Heusler DyCu2In: theory against experiment

Lattice constant a
- calculated, PBEsol: 6.534 Å
- lab: 6.593 Å (diffraction)

Volume
- calculated, r2SCAN: 17.74 Å³/atom
- lab: 17.91 Å³/atom (diffraction)